Calculated properties

ordered In0.75Al0.25P0.5As0.5 (space group Fmm2, #42) by HSE06 -> theoretical band gap 1.47 eV
Ba2CaB2S6 (space group C2/m, #12), Se_S (site 1 of 2), 1/18 substitution by HSE06 -> theoretical widest band gap in the vicinity of the Fermi level 3.128 eV, theoretical E_gap (HOMO-LUMO) 3.128 eV
AlB2N3 (space group P63/mcm, #193) by r2SCAN+rVV10 -> heat of formation -1.16 eV/atom
ScNbO4 (110) (space group C2/c, #15), 9.0 Å thin film by HSE06 -> theoretical lowest direct bandgap 4.764 eV; vs experiment: bulk ScNbO4 (monoclinic wolframite-type, P2/c): band gap 4.8 eV (powder, UV-vis diffuse reflectance)
Ni5GeAs2 (001) (space group Immm, #71), 5.6 Å thin film by HSE06 (remark: doubtful: it includes the strain energy of another functional's geometry) -> E_surf 1.36 J m⁻²
scheelite HfGeO4, As_Ge, x_As = 25% by r2SCAN -> M_tot per cell 1 μB, largest single-site spin moment (m_max) 0.187 μB
chalcopyrite MgGeAs2, vanadium replacing germanium, 1/8 substitution by PBEsol+U -> theoretical widest band gap in the vicinity of the Fermi level 0.429 eV, theoretical E_gap (HOMO-LUMO) 0.429 eV
ThP2S6 (101) (space group P42/m, #84), 11.3 Å thin film by HSE06 -> ionization potential (IP) 7.05 eV
NbPt, (100) film, ≈9 Å thick, Nb → Ta substitution at the outermost Nb sites by optB88-vdW -> density of states within about 0.2 eV of the Fermi energy 1.041 states/eV per atom
ordered InP0.25As0.25Sb0.5 (space group P3m1, #156), Se_As, 1/4 substitution by PBEsol -> substitutional energy -0.12 eV
Y2Co2Sn (space group P2/m, #10) by r2SCAN -> unit-cell parameter a 3.795 Å, b-axis lattice constant 3.982 Å, unit-cell parameter c 7.139 Å, theoretical density 6.616 g/cc, mean nearest-neighbour (NN) spacing 2.633 Å, mean interatomic distance between cobalt and its 9 nearest neighbouring atoms 2.767 Å
TiGeO4 (110) (space group C2/m, #12), 3.5 Å thin film by PBEsol+U -> ionization potential (IP) 7.48 eV